First-principles data

We ran rVV10 on C4F12O5Sb2 [C2/c, monoclinic] and found that its volume is 14.1 Å³/atom. Experimentally, C4F12O5Sb2 (C2/c) has a volume of 14.76 Å³/atom (diffraction).
We ran PBEsol on Ni8CuRhAl10 [I4/mmm] (+4.5% biaxial strain in the (001) plane) and found that its volume is 12.4 Å³/atom.
We ran r2SCAN on Na2Hg2CaBi2 [R-3m, rhombohedral] (+1% biaxial strain in the (0001) plane) and found that its volume is 30.4 Å³/atom.
When Sr2MoO5 [I4mm, tetragonal] is calculated with HSE06, the volume is 17.2 Å³/atom.
When BaPbCoGe2 [I4mm, tetragonal] is calculated with vdW-DF2, the volume is 25.8 Å³/atom.
We ran mBEEF on CaAgZnSi2 [I-4m2] and found that its volume is 18.4 Å³/atom.
When Ca3ScAu4 [P4/mmm, tetragonal] (-1.5% biaxial strain in the (001) plane) is calculated with PET-MAD-S 1.6 (machine-learned potential), the volume is 22.1 Å³/atom.
When CrPt2In [P4/mmm, tetragonal] (+2.4% biaxial strain in the (001) plane) is calculated with MACE-MPA-0 (machine-learned potential), the volume is 16.7 Å³/atom.
When Ti2Fe2Ir2SnAl [P-4m2, tetragonal] (-2% uniaxial strain along [110]) is calculated with MACE-MPA-0 (machine-learned potential), the volume is 14.3 Å³/atom.
When TaPtSi [Pnma, orthorhombic] is calculated with PBEsol, the volume is 14.9 Å³/atom.
We ran WC on strontium hexaboride [Pm-3m, cubic] and found that its volume is 10.4 Å³/atom.
We ran PET-OMat-S (machine-learned potential) on disodium cyanamide [C2/m, monoclinic] (-1% biaxial strain in the (001) plane) and found that its volume is 13.2 Å³/atom.
When VGe2 [Pnma] is calculated with PET-MAD-S 1.6 (machine-learned potential), the volume is 15.1 Å³/atom.
When Zr2V2C3 [C2/m, monoclinic] is calculated with PET-OMAD-S (machine-learned potential), the volume is 12.1 Å³/atom.
When Cu2InAlS2Se2 [P1, triclinic] (at 4.5 GPa) is calculated with HSE06, the volume is 20.5 Å³/atom.
We ran BLYP+D3 on calcium hydride [Fm-3m, cubic] (-0.5% biaxial strain in the (001) plane) and found that its volume is 13.0 Å³/atom. Experimentally, unstrained CaH2 (Pnma) has a volume of 12.23 Å³/atom (293 K, diffraction).
When Ga5Al2N5Sb2 [R3m, rhombohedral] is calculated with PBEsol, the volume is 15.1 Å³/atom.
We ran PBEsol on Na2AlNiO4 [P2/m] (at 2 GPa) (remark: not the ground state) and found that its volume is 9.5 Å³/atom.
We ran r2SCAN+D3(BJ) on 1T-zirconium ditelluride [P-3m1, trigonal] and found that its volume is 30.7 Å³/atom.
We ran PET-OMat-S (machine-learned potential) on SrNiCoSn2 [P4/nmm, tetragonal] and found that its volume is 21.0 Å³/atom.
When RhSi4O10 [P4/ncc] is calculated with rVV10, the volume is 13.9 Å³/atom.
When CsGdO2 [P63/mmc, hexagonal] (+4.5% biaxial strain in the (0001) plane) is calculated with PBEsol, the volume is 19.8 Å³/atom.
When CoAu5In2Bi2 [P3m1, trigonal] is calculated with MACE-MPA-0 (machine-learned potential), the volume is 22.4 Å³/atom.
We ran PET-OMat-S (machine-learned potential) on TiNi5 [Cmmm, orthorhombic] and found that its volume is 11.4 Å³/atom.